tetragonal Ni4Pt4Cu (space group I4/mmm) | SevenNet-l3i5 (machine-learned potential) | Hill-averaged shear modulus GH: 52.43 GPa | polycrystalline Young's modulus (Hill): 144.5 GPa | c11: 277.2 GPa | c12: 131.2 GPa | c13: 179.4 GPa | c33: 239.1 GPa
tetragonal SrLa4Pt4 (space group I4/m) | SevenNet-l3i5 (machine-learned potential) | Hill-averaged shear modulus GH: 11.22 GPa | polycrystalline Young's modulus (Hill): 31.16 GPa | c11: 60.61 GPa | c12: 37.76 GPa | c13: 35.49 GPa | c33: 85.64 GPa
Cs2Fe4SbP3 (space group Amm2) | PET-OMat-S (machine-learned potential) | Hill-averaged shear modulus GH: 22.25 GPa | polycrystalline Young's modulus (Hill): 55.06 GPa | maximum phonon frequency at Γ (simulation cell): 390.8 cm^-1 | Poisson's ratio (Hill): 0.237 | longitudinal wave velocity of the polycrystalline aggregate: 3.517 km s⁻¹ | transverse elastic wave velocity in the polycrystal: 2.065 km s⁻¹
hexagonal Zr4SnPN2 (space group P-6m2) | SevenNet-0 (machine-learned potential) | Hill-averaged shear modulus GH: 55.24 GPa | polycrystalline Young's modulus (Hill): 147.8 GPa | c11: 205.7 GPa | c12: 105.0 GPa | c13: 129.7 GPa | c33: 237.1 GPa
AgIn2SbTe2 (space group Cmc21) | PET-MAD-S 1.6+D3(BJ) (machine-learned potential) | Hill-averaged shear modulus GH: 11.94 GPa | polycrystalline Young's modulus (Hill): 32.15 GPa | Poisson's ratio (Hill): 0.347 | longitudinal wave velocity of the polycrystalline aggregate: 2.961 km s⁻¹ | transverse elastic wave velocity in the polycrystal: 1.433 km s⁻¹ | θD^el: 148.0 K
monoclinic ordered Mg2Al0.5Ga1.5S5 (space group Cm) | MACE-MPA-0+D3(BJ) (machine-learned potential) | Hill-averaged shear modulus GH: 27.53 GPa | polycrystalline Young's modulus (Hill): 69.79 GPa | maximum phonon frequency at Γ (simulation cell): 536.9 cm^-1 | E_mix (ref. Mg2Ga2S5 and Mg2Al2S5, both P-3m1): -2.081 meV per atom | Poisson's ratio (Hill): 0.268
orthorhombic Zr2Nb3MoN6 (space group Amm2) | PET-OMAD-S (machine-learned potential) | Hill-averaged shear modulus GH: 146.4 GPa | polycrystalline Young's modulus (Hill): 373.2 GPa | maximum phonon frequency at Γ (simulation cell): 642.1 cm^-1 | Poisson's ratio (Hill): 0.275 | longitudinal wave velocity of the polycrystalline aggregate: 7.549 km s⁻¹ | transverse elastic wave velocity in the polycrystal: 4.208 km s⁻¹
PdCu4 (space group C2/m) | MEAM (force field) | Hill-averaged shear modulus GH: 50.44 GPa | polycrystalline Young's modulus (Hill): 136.6 GPa | c11: 209.1 GPa | c12: 118.4 GPa | c13: 138.9 GPa | c33: 193.7 GPa
tetragonal LaNi2GeSb (space group P4/nmm) | PET-OMat-S (machine-learned potential) | Hill-averaged shear modulus GH: 33.31 GPa | polycrystalline Young's modulus (Hill): 90.18 GPa | c11: 172.4 GPa | c12: 60.22 GPa | c13: 75.61 GPa | c33: 157.6 GPa
rhombohedral Sr3ScCrO6 (space group R-3c) | MACE-MPA-0+D3(BJ) (machine-learned potential) (remark: not the ground state) | Hill-averaged shear modulus GH: 64.88 GPa | polycrystalline Young's modulus (Hill): 163.1 GPa | c11: 191.1 GPa | c12: 72.22 GPa | c13: 51.49 GPa | c33: 279.0 GPa
monoclinic CaBi2O4 (space group C2/m) | DFT-r2SCAN | Hill-averaged shear modulus GH: 29.68 GPa | polycrystalline Young's modulus (Hill): 74.86 GPa | Poisson's ratio (Hill): 0.261 | longitudinal wave velocity of the polycrystalline aggregate: 3.588 km s⁻¹ | transverse elastic wave velocity in the polycrystal: 2.040 km s⁻¹ | θD^el: 260.7 K
Ca12Sn3SiO4 (space group Im-3m) | DFT-PBEsol | Hill-averaged shear modulus GH: 49.83 GPa | polycrystalline Young's modulus (Hill): 117.6 GPa | maximum phonon frequency at Γ (simulation cell): 358.6 cm^-1 | E_mix (ref. Ca3SnO and Ca3SiO, both Pm-3m): 2.325 meV per atom | Poisson's ratio (Hill): 0.180 | longitudinal wave velocity of the polycrystalline aggregate: 5.955 km s⁻¹
monoclinic LaCuSTe (space group P21/c) | DFT-r2SCAN | Hill-averaged shear modulus GH: 34.49 GPa | polycrystalline Young's modulus (Hill): 87.92 GPa | Poisson's ratio (Hill): 0.275 | longitudinal wave velocity of the polycrystalline aggregate: 4.187 km s⁻¹ | transverse elastic wave velocity in the polycrystal: 2.334 km s⁻¹ | θD^el: 269.2 K
tetragonal BeNaAgSiSe4 (space group I-4) | PET-OMat-S (machine-learned potential) | Hill-averaged shear modulus GH: 13.08 GPa | polycrystalline Young's modulus (Hill): 35.71 GPa | c11: 72.03 GPa | c12: 37.30 GPa | c13: 37.59 GPa | c33: 43.73 GPa
orthorhombic ordered Rb0.75K0.25Na0.5Li0.5Te (space group Fmm2) | PET-OMat-S (machine-learned potential) | Hill-averaged shear modulus GH: 8.67 GPa | polycrystalline Young's modulus (Hill): 22.23 GPa | maximum phonon frequency at Γ (simulation cell): 250.7 cm^-1 | E_mix (ref. K2NaLiTe2 and Rb2NaLiTe2, both P-4m2): 1.932 meV per atom | Poisson's ratio (Hill): 0.281 | longitudinal wave velocity of the polycrystalline aggregate: 2.898 km s⁻¹
Mn5BeTe6 (space group Cm) | DFT-PBEsol (remark: not the ground state) | Hill-averaged shear modulus GH: 12.05 GPa | polycrystalline Young's modulus (Hill): 32.62 GPa | maximum phonon frequency at Γ (simulation cell): 406.2 cm^-1 | maximum spin magnetic moment on a single atom: 4.405 Bohr magnetons | E_mix (ref. BeTe and MnTe, both F-43m): 9.124 meV per atom | Poisson's ratio (Hill): 0.354
Cu21SiGe2 (space group Immm) | PET-MAD-S 1.6 (machine-learned potential) | Hill-averaged shear modulus GH: 50.39 GPa | polycrystalline Young's modulus (Hill): 134.1 GPa | maximum phonon frequency at Γ (simulation cell): 272.0 cm^-1 | E_mix (ref. Cu7Si and Cu7Ge, both Fm-3m): -0.485 meV per atom | Poisson's ratio (Hill): 0.331 | longitudinal wave velocity of the polycrystalline aggregate: 4.748 km s⁻¹
orthorhombic Ta5WMo6 (space group Immm) | PET-OMat-S (machine-learned potential) | Hill-averaged shear modulus GH: 72.74 GPa | polycrystalline Young's modulus (Hill): 197.5 GPa | Poisson's ratio (Hill): 0.358 | longitudinal wave velocity of the polycrystalline aggregate: 4.879 km s⁻¹ | transverse elastic wave velocity in the polycrystal: 2.296 km s⁻¹ | θD^el: 301.0 K
orthorhombic BaCaCuN (space group Cmcm) | DFT-r2SCAN | Hill-averaged shear modulus GH: 24.82 GPa | polycrystalline Young's modulus (Hill): 62.46 GPa | Poisson's ratio (Hill): 0.259 | longitudinal wave velocity of the polycrystalline aggregate: 4.108 km s⁻¹ | transverse elastic wave velocity in the polycrystal: 2.345 km s⁻¹ | θD^el: 271.0 K
Ba2SrZn3O6 (space group C2) | MACE-MPA-0 (machine-learned potential) | Hill-averaged shear modulus GH: 31.65 GPa | polycrystalline Young's modulus (Hill): 83.96 GPa | maximum phonon frequency at Γ (simulation cell): 564.1 cm^-1 | E_mix (ref. BaZnO2 and SrZnO2, both P3121): 1.803 meV per atom | Poisson's ratio (Hill): 0.326 | longitudinal wave velocity of the polycrystalline aggregate: 4.801 km s⁻¹
tetragonal TiPtAu (space group I4mm) | PET-MAD-S 1.6 (machine-learned potential) | Hill-averaged shear modulus GH: 45.25 GPa | polycrystalline Young's modulus (Hill): 123.9 GPa | c11: 185.3 GPa | c12: 169.7 GPa | c13: 117.3 GPa | c33: 241.2 GPa
orthorhombic AgHgSCl (space group Pmma) | PET-OMat-S (machine-learned potential) | Hill-averaged shear modulus GH: 5.88 GPa | polycrystalline Young's modulus (Hill): 16.33 GPa | maximum phonon frequency at Γ (simulation cell): 332.3 cm^-1 | Poisson's ratio (Hill): 0.388 | longitudinal wave velocity of the polycrystalline aggregate: 2.370 km s⁻¹ | transverse elastic wave velocity in the polycrystal: 1.013 km s⁻¹
hexagonal Nb6CuP2 (space group P-62m) | MACE-MPA-0 (machine-learned potential) | Hill-averaged shear modulus GH: 64.80 GPa | polycrystalline Young's modulus (Hill): 175.7 GPa | c11: 260.4 GPa | c12: 155.6 GPa | c13: 174.2 GPa | c33: 312.7 GPa
NaZr2AsTe2 (space group R-3m) | PET-OMat-S (machine-learned potential) | Hill-averaged shear modulus GH: 29.74 GPa | polycrystalline Young's modulus (Hill): 75.45 GPa | c11: 99.88 GPa | c12: 37.70 GPa | c13: 32.43 GPa | c33: 86.40 GPa
indium antimonide | DFT-PBEsol | Hill-averaged shear modulus GH: 19.81 GPa | polycrystalline Young's modulus (Hill): 51.44 GPa | c11: 60.28 GPa | c12: 33.75 GPa | c44: 25.91 GPa | Poisson's ratio (Hill): 0.299; vs expt.: shear modulus 24.2 GPa (zincblende, isotropic polycrystal average), Young's modulus 61.9 GPa (zincblende, isotropic polycrystal average), C11 67.2 GPa (single crystal, 298 K, adiabatic), C12 36.45 GPa (300 K, ultrasound), C44 30.2 GPa (cubic ZnS structure), Poisson's ratio 0.298 (isotropic average of measured elastic constants)
monoclinic silicon disulfide (space group C2/c) | r2SCAN+D3(BJ) | Hill-averaged shear modulus GH: 8.28 GPa | polycrystalline Young's modulus (Hill): 21.41 GPa | Poisson's ratio (Hill): 0.293
monoclinic Sc4FeCoSi2Ge2 (space group Cm) | SevenNet-0 (machine-learned potential) | Hill-averaged shear modulus GH: 36.12 GPa | polycrystalline Young's modulus (Hill): 97.33 GPa | maximum phonon frequency at Γ (simulation cell): 385.0 cm^-1 | E_mix (ref. Sc2FeSiGe and Sc2CoSiGe, both C2/m): -1.573 meV per atom | Poisson's ratio (Hill): 0.347 | longitudinal wave velocity of the polycrystalline aggregate: 5.586 km s⁻¹
RbNaCdSe2 (space group Cccm) | DFT-r2SCAN | Hill-averaged shear modulus GH: 7.35 GPa | polycrystalline Young's modulus (Hill): 19.49 GPa | Poisson's ratio (Hill): 0.325 | longitudinal wave velocity of the polycrystalline aggregate: 2.616 km s⁻¹ | transverse elastic wave velocity in the polycrystal: 1.331 km s⁻¹ | θD^el: 142.4 K
hexagonal TiNbSi (space group P-62m) | PET-MAD-S 1.6 (machine-learned potential) | Hill-averaged shear modulus GH: 92.97 GPa | polycrystalline Young's modulus (Hill): 234.7 GPa | c11: 292.5 GPa | c12: 97.77 GPa | c13: 112.8 GPa | c33: 251.5 GPa
monoclinic SrAg3Ga2 (space group C2/m) | PET-OMat-S (machine-learned potential) | Hill-averaged shear modulus GH: 16.08 GPa | polycrystalline Young's modulus (Hill): 43.74 GPa | Poisson's ratio (Hill): 0.360 | longitudinal wave velocity of the polycrystalline aggregate: 3.261 km s⁻¹ | transverse elastic wave velocity in the polycrystal: 1.524 km s⁻¹ | θD^el: 182.3 K
tetragonal TiRuAgAl (space group I-4m2) | PET-OMAD-S (machine-learned potential) | Hill-averaged shear modulus GH: 46.02 GPa | polycrystalline Young's modulus (Hill): 126.0 GPa | c11: 207.3 GPa | c12: 175.2 GPa | c13: 106.9 GPa | c33: 252.2 GPa
rhombohedral Pd6Al (space group R-3) | EAM (force field) | Hill-averaged shear modulus GH: 44.19 GPa | polycrystalline Young's modulus (Hill): 121.7 GPa | c11: 237.2 GPa | c12: 136.0 GPa | c13: 123.0 GPa | c33: 245.2 GPa